We ran r2SCAN+D3(BJ) on 1T-TiTe2 and found that its a-axis lattice constant is 3.781 Å, its c is 6.538 Å, its mass density is 6.218 g/cm3, its mean NN distance is 2.760 Å, its minimum first-shell distance around Ti is 2.760 Å and its longest Ti–neighbour distance in the first coordination sphere is 2.760 Å. In experiments on it, a = 3.763, c = 6.529 Å and the density is 6.24 g/cm³.

When Mg3CdS4 (R-3m) is calculated with r2SCAN, the heat of formation is -1.4 eV/atom.

When Cr2PtAu5 intermetallic (I4/mmm) is calculated with r2SCAN+rVV10, the DOS within ~0.2 eV of EF is 0.421 states/eV per atom, the spin polarisation in the vicinity of the Fermi level is 59.12 % and the maximum site-projected spin moment is 3.947 μ_B.

When GeBi2Se4 (R3m) is calculated with r2SCAN, the directionally averaged hole effective mass (harmonic mean) is 0.384 m_0.

When PdCuZn2 intermetallic (Pmmn) is calculated with r2SCAN, the electrical resistivity at 300 K is 6 μΩ·cm.

We ran r2SCAN on wurtzite GaAs (strained +2.25% in shear between [0001] and [11-20]) and found that its lowest optical-branch frequency at the BZ center (negative for an imaginary mode) is 60.77 cm^-1.

We ran HSE06 on Sc2HfO2 (Immm) and found that its atomic volume is 14 Å³ per atom.

We ran PET-OMat-S (machine-learned potential) on hafnium platinum nickel silicide (HfPtNiSi2) (I-4m2) (remark: without LO-TO splitting) and found that its maximum zone-center phonon frequency (no LO-TO splitting) is 529 cm^-1.

We ran HSE06 on delafossite GaCuO2 and found that its atomic volume is 11 Å³ per atom. In experiments on it, the volume is 11.32 Å³/atom (diffraction).

We ran WC on gamma-CuTi (ε_biax = -2.4% in the (100) plane) and found that its DOS within ~0.2 eV of EF is 0.617 states/eV per atom and its average band velocity magnitude at EF is 3.786 10⁵ m/s.

We ran PBEsol on Zn2Ca2OSe2F2 (I4/mmm) (remark: without LO-TO splitting) and found that its maximum zone-center phonon frequency (no LO-TO splitting) is 494 cm^-1.

We ran HSE06 on Zr3Sc2Zn intermetallic (P4/mmm) and found that its DOS within ~0.2 eV of EF is 0.946 states/eV per atom, its GH is 36.63 GPa, its isotropic Young's modulus in the Voigt–Reuss–Hill (VRH) scheme is 95.51 GPa, its stiffness matrix element C11 is 128.9 GPa, its stiffness matrix element C12 is 45.67 GPa and its stiffness matrix element C13 is 68.39 GPa.

We ran PET-OMat-S (machine-learned potential) on barium thallium tantalum oxide (Ba2TlTaO6) (Fm-3m) (ε_[001] = -0.8%, uniaxial) and found that its atomic volume is 15 Å³ per atom.

We ran MACE-MPA-0 (machine-learned potential) on BiHgNaBr3Cl3 (P1) and found that its atomic volume is 36 Å³ per atom.

When CoCu5 intermetallic (P4/mmm) (+2.25% [001] uniaxial strain, lateral dimensions fixed) is calculated with PBEsol (remark: without LO-TO splitting), the maximum zone-center phonon frequency (no LO-TO splitting) is 253 cm^-1.

We ran PBEsol on MoSiGe (P3212) and found that its atomic volume is 14 Å³ per atom.

We ran HISS on Si5C3Ge2 (I-4m2) and found that its atomic volume is 14 Å³ per atom.

We ran evGW0@PBEsol on In2GaAlP4 (Cm) (-1.2% biaxial strain in the (100) plane) and found that its calculated bandgap energy is 1.8 eV. Experimentally, unstrained Al0.25Ga0.25In0.5P (alloy, F-43m) has a band gap of 2.25 eV (disordered alloy, at direct-indirect crossover composition).

We ran MS0 on VNiPt2 intermetallic (P4/mmm) (remark: doubtful: it includes the strain energy of another functional's geometry) and found that its heat of formation is -0.5 eV/atom.

When AgAu2Al intermetallic (P6_3/mmc) is calculated with HSE06, the stiffness matrix element C33 is 204.5 GPa, the stiffness matrix element C44 is 32.24 GPa, the Hill-averaged Poisson ratio is 0.354, the polycrystalline longitudinal sound velocity is 3.643 km s⁻¹, the transverse wave speed cT in a polycrystalline solid is 1.730 km s⁻¹ and the elastic-constant Debye temperature TD is 221.3 K.

We ran HISS+SOC on Ca2RbO6At (R-3) and found that its atomic volume is 17 Å³ per atom.

We ran PET-OMat-S (machine-learned potential) on zirconium silicide (ZrSi2) (Cmcm) (ε_[100] = -3%, uniaxial) (remark: without LO-TO splitting) and found that its maximum zone-center phonon frequency (no LO-TO splitting) is 433 cm^-1.

When cesium lithium arsenide (CsLi2As) (R-3m) is calculated with MACE-MPA-0 (machine-learned potential), the K0 is 23 GPa.

When PtPdSi4 (P4/mmm) (at 15 GPa) is calculated with HISS, the lowest optical-branch frequency at the BZ center (negative for an imaginary mode) is 91.27 cm^-1.